formula, space group, case, method, remark, result, measured
Li3CeBi2, P-3m1, +0.75% biaxial strain in the (10-10) plane, PBEsol, -, maximum site-projected spin moment 0.956 μB; E_strain 0.661 meV per atom; mean in-plane stress σ∥ (positive = tensile) 0.603 GPa, -
TaMo2N, C2/m, -, MACE-MPA-0 (machine-learned potential), -, B0 254 GPa, -
TiCoSi, P-62m, -, r²SCAN, -, volume per atom 12.7 A^3/atom, -
AlBN2, R3m, biaxially strained by +3% in the (0001) plane, DD-PBE0, -, computed VBM–CBM gap 4.86 eV, -
L12 Ni3Sn, Pm-3m, -, revTPSS, -, volume per atom 12.3 A^3/atom, volume 13.03 Å³/atom (diffraction)
ordered Mg0.4Cd0.6Te, I-4m2, -, PBEsol, -, volume per atom 33.8 A^3/atom, -
strontium sulphide, R3m, -, TM, -, computed VBM–CBM gap 2.52 eV, SrS (Fm-3m): band gap 4.1 eV
ordered BaS0.25Se0.75, Cmmm, biaxially strained by +2.4% in the (100) plane, HSE06, -, computed direct band gap 2.865 eV, -
TaMoPt4, Pmmm, -, PET-MAD-S 1.6 (machine-learned potential), -, lowest zone-centre optic mode frequency (negative when imaginary) 75.98 cm-1, -
γ′-AlPt3, -, -, PET-OMat-S (machine-learned potential), -, E_form -0.70 eV/atom, "AlPt3 (P4/mbm): formation enthalpy -280 kJ/mol, or -0.7255 eV/atom (quoted from the de Boer 1988 and Pretorius 1991 compilations)"
CsK2RbAu2P2, Pm, -, r²SCAN, without LO-TO splitting, highest-frequency Γ mode without LO–TO splitting 307 cm-1, -
CaSb2S3O, Cm, -, HSE06, -, conduction-band effective mass 0.45 mₑ, -
La3AlO, Pm-3m, -, PET-MAD-S 1.6 (machine-learned potential), without LO-TO splitting, highest-frequency Γ mode without LO–TO splitting 322 cm-1, -
ordered ZrS1.75Te0.25, R3m, -, PBEsol, -, B0 40 GPa, -
SrMgO2, P4/nmm, using the BaMgO2 cell parameters, HSE06, -, computed direct band gap 4.344 eV, -
CoPtSi4, P4/mmm, at 3 GPa, WC, -, computed VBM–CBM gap 0.00 eV, -
Cd2Pb2SeTe3, P3m1, -, PBEsol, without LO-TO splitting, highest-frequency Γ mode without LO–TO splitting 148 cm-1, -
CsSrH2F, P4/mmm, -, r²SCAN, -, cell length a 4.846 Å; unit cell dimension c 4.766 Å; crystallographic density Dx 3.583 g/cm3; average nearest-neighbor distance ⟨dNN⟩ 2.602 Å; shortest H nearest-neighbour distance 2.423 Å; largest H–ligand distance in the first coordination shell 2.423 Å, -
LaFClI, R3m, biaxially strained by +1.5% in the (0001) plane, PET-MAD-S 1.6+D3(BJ) (machine-learned potential), without LO-TO splitting, highest-frequency Γ mode without LO–TO splitting 278 cm-1, -
rhombohedral Bi2Te3, R-3m, +3% uniaxial strain along [11-20], HSE06+D3(BJ), -, computed direct band gap 0.460 eV; E_strain 4.727 meV per atom; longitudinal stress in uniaxial tension (+) or compression (−) 1.545 GPa, unstrained Bi2Te3 (R-3m): smallest direct gap 0.18 eV
Ag2Zn3Al, R-3m, -, vdW-DF-cx, -, volume per atom 15.4 A^3/atom, -
BePb3STe3, R3m, -, HSE06, -, crystallographic density Dx 6.341 g/cm3; average nearest-neighbor distance ⟨dNN⟩ 2.546 Å; cell length a 8.605 Å; unit cell dimension c 12.81 Å; mean bond length between the Pb site and its 4 nearest neighbours 3.068 Å, -
CaOs2Al3, P4/mmm, -, HISS, -, lowest zone-centre optic mode frequency (negative when imaginary) 81.55 cm-1, -
SnSi6C7, I-4m2, -, rev-vdW-DF2, doubtful, directionally averaged hole effective mass (harmonic mean) 0.640 mₑ, -
WAl, I41/amd, -, PBEsol, -, N(E) within ~0.4 eV of EF 0.321 states/eV per atom; energy difference ΔE with respect to the P4/nmm phase 68.08 meV per atom, -
Pd2AgZn, P4/mmm, -, r2SCAN+rVV10, -, volume per atom 14.7 A^3/atom, -
Mg2CdO3, P-3m1, at 4 GPa, r²SCAN, -, cell length a 3.052 Å; unit cell dimension c 7.657 Å; crystallographic density Dx 5.618 g/cm3; average nearest-neighbor distance ⟨dNN⟩ 2.138 Å; shortest Mg nearest-neighbour distance 2.096 Å; largest Mg–ligand distance in the first coordination shell 2.125 Å, -
scheelite SrWO4, I41/a, "+1.6% uniaxial strain along [110], other dimensions held", PBEsol, -, εs 9.6, "unstrained SrWO4 (I41/a): static permittivity 7.9 (ceramic, microwave frequency)"
ordered La3SbSe1.5S0.5, C2, -, PBEsol, -, lowest zone-centre optic mode frequency (negative when imaginary) 66.81 cm-1, -
ordered Mg0.75Hg0.25O, Pmmm, -, r2SCAN-L, -, directionally averaged hole effective mass (harmonic mean) 1.116 mₑ, -
ordered MgMnSe0.5Te1.5, P-4m2, using the Mg2Zn2SeTe3 cell parameters, HSE06, -, magnetization M 1.25 μB/atom, -
LuSb2O4Cl, P4/mmm, biaxially strained by +1.6% in the (100) plane, HSE06, -, computed direct band gap 2.519 eV, -